DFT results

With HSE06, we obtain for magnesium germanium nitride (MgGeN2) (space group R-3m) a theoretical band gap of 3.8 eV. As measured, MgGeN2 (Pna21) has a band gap of 4.28 eV (film, optical transmittance). Calculations on Cd3MgTe3Se (space group Pm) with LDA yield an electron effective mass of 0.08 electron masses. Calculations on thallium monochloride (TlCl) (space group Cmcm) with r2SCAN+rVV10 yield a volume of 29 Å³ per atom. Experimentally, TlCl (Pm-3m) has a volume of 29.68 Å³/atom (diffraction). Calculations on HfGeSe4 (space group I41/a) with r²SCAN yield a lattice constant a of 6.266 Å, a lattice constant c of 13.95 Å, a density of 6.874 g/cm³, a mean distance to the nearest neighbour of 2.479 Å, a shortest distance from Hf to its first shell of neighbours of 2.705 Å and a longest distance from Hf to its first shell of neighbours of 2.897 Å.